rutile (titanium dioxide), [001] axis strained by +2%, remaining dimensions unchanged; GFN1-xTB (tight binding); calculated smallest direct gap: 1.461 eV [experiment: unstrained TiO2 (rutile, P42/mnm): smallest direct gap = 3.2 eV]
tetragonal Ca2LaCP (P4mm), +1.5% biaxial strain parallel to (001); PET-OMAD-S (machine-learned potential); energy relative to the unstrained cell: 2.283 meV/atom; mean in-plane stress, positive in tension: 0.854 GPa
Ta2Ir (I4/mcm); MS2 (remark: doubtful: it includes the strain energy of another functional's geometry); formation energy: -0.39 eV/atom
beta-silver iodide (P6_3mc); MACE-MPA-0+D3(BJ) (machine-learned potential); shear modulus (Hill average): 4.17 GPa; Young's modulus (Hill average): 11.96 GPa; elastic constant C11: 35.20 GPa; elastic constant C12: 27.80 GPa; elastic constant C13: 25.59 GPa; elastic constant C33: 42.81 GPa [experiment: shear modulus = 4.4 GPa (β), Young's modulus = 12 GPa (β), C11 = 29.3 GPa (wurtzite, 298 K), C12 = 21.3 GPa (295 K), C13 = 19.6 GPa (β, single crystal, 298 K, constant electric field), C33 = 35.4 GPa (wurtzite, 298 K)]
clausthalite (lead selenide); r2SCAN; melting point: 1304 K [experiment: melting point = 1065 °C, or 1338 K (clausthalite)]
monoclinic In3Au5O4 (C2/m); r2SCAN+rVV10; density of states within about 0.4 eV of the Fermi level: 0.142 states/eV per atom
ScNbO4 (Pmn21); LAK; calculated smallest direct gap: 3.098 eV [experiment: ScNbO4 (monoclinic wolframite-type, P2/c): band gap = 4.8 eV (powder, UV-vis diffuse reflectance)]
Ni12HgAl3 (P4/mmm); PET-OMat-S (machine-learned potential); bulk modulus: 176 GPa
hexagonal indium phosphide (InP) (P6_3/mmc); PBE; density: 5.601 g/cm³; mean distance to the nearest neighbour: 2.787 Å; lattice constant a: 3.886 Å; lattice constant c: 6.610 Å; shortest distance from In to another atom: 2.787 Å [experiment: InP (F-43m): density = 4.81 g/cm³]
1T-titanium diselenide, -0.75% biaxial strain parallel to (0001); PBE+D3(BJ) (remark: without LO-TO splitting); highest zone-center phonon: 318 cm-1
Cs2LaTa2O8 (P4/mmm); PBE; lattice constant a: 3.916 Å; lattice constant c: 15.40 Å; density: 6.289 g/cm³; mean distance to the nearest neighbour: 2.314 Å; shortest distance from Cs to its first shell of neighbours: 3.251 Å; longest distance from Cs to its first shell of neighbours: 3.365 Å
tetragonal ordered Li2Zr0.5Ti0.5SiO5 (P4mm), -1.2% biaxial strain parallel to (001); PBEsol; strain normal to the (001) plane: 1.688 %
LiInO2 (P4/mmm), started as P4/mmm; LDA (remark: doubtful: it includes the strain energy of another functional's geometry); formation energy: -1.61 eV/atom
monoclinic TiSiN2O (Cc), +2.4% biaxial strain parallel to (010); r2SCAN; volume: 14.4 Å³/atom
InSi2VO8 (I-4m2); PET-MAD-S 1.6 (machine-learned potential); bulk modulus: 218 GPa
Cd7ZnTe8 (P3m1); PBEsol; hole mass (harmonic mean over directions): 0.172 m_e
rhombohedral ordered Sc0.6In0.4N (R-3m); PET-OMAD-S+D3(BJ) (machine-learned potential); lowest optical phonon at the zone centre (negative if imaginary): 98.08 cm⁻¹
tetragonal KLaHf2S6 (P4/mmm); r2SCAN; calculated band gap: 0.81 eV
trigonal ordered AlP0.5As0.5 (P3m1), shear strain of +1.2% between the [1-100] and [0001] directions; GW (G0W0@LDA); calculated smallest direct gap: 2.424 eV
rhombohedral ScGaO3 (R32); LDA; formation energy: -3.05 eV/atom
tetragonal MgMnGe (P4/nmm), -1.5% strain applied along the [001] axis; LAK; density of states within about 0.2 eV of the Fermi level: 0.407 states/eV per atom; spin polarisation near the Fermi level: 0.41 %; largest spin moment on one atom: 3.405 μB [experiment: unstrained MgMnGe (P4/nmm): ordered moment = 3.3 μB (for Mn, give or take 0.1, if the moments lie in the basal plane, at 2 K, by neutron diffraction)]
tetragonal ordered GeSe0.75Te0.25 (P4mm); rev-vdW-DF2; calculated smallest direct gap: 0.543 eV
Al2O3 (R3m), -2.4% uniaxial strain along [0001]; PBEsol; volume: 8.9 Å³/atom [experiment: unstrained Al2O3 (R-3c): volume = 8.53 Å³/atom (diffraction)]
monoclinic YSc2N3 (C2/m), (001) plane strained biaxially by +1.5%, remaining dimensions unchanged; r2SCAN; lowest optical phonon at the zone centre (negative if imaginary): 139.1 cm⁻¹
Pb9TiO11 (P4), -0.75% biaxial strain in the (001) plane; HSE06; calculated band gap: 2.41 eV
Ru5Co3Al8 (Pmmm); PBEsol; lattice constant a: 2.930 Å; lattice constant b: 5.853 Å; lattice constant c: 11.69 Å; density: 7.441 g/cm³; mean distance to the nearest neighbour: 2.515 Å
rhombohedral magnesium germanium nitride (MgGeN2) (R3m), under an applied pressure of 15 GPa; GW (G0W0@PBE); calculated band gap: 1.95 eV [experiment: MgGeN2 (Pna21): band gap = 4.28 eV (film, optical transmittance)]
orthorhombic PbSi2CGe2 (Imm2), constrained to the SnSi2CGe2 lattice; r2SCAN; calculated band gap: 0.00 eV
tungsten disulfide (WS2), isolated sheet; PBEsol; mean in-plane Young's modulus of the sheet: 148.4 N/m
tetragonal ZrNb2CN2 (I4/mmm); PW91; density of states within about 0.2 eV of the Fermi level: 0.404 states/eV per atom
orthorhombic cadmium titanate (CdTiO3) (Imma); PBEsol; volume: 11.0 Å³/atom [experiment: CdTiO3 (Pna21): volume = 11.03 Å³/atom (diffraction)]
orthorhombic SrSc2HfO6 (Imm2); SevenNet-0 (machine-learned potential) (remark: without LO-TO splitting); highest zone-center phonon: 671 cm-1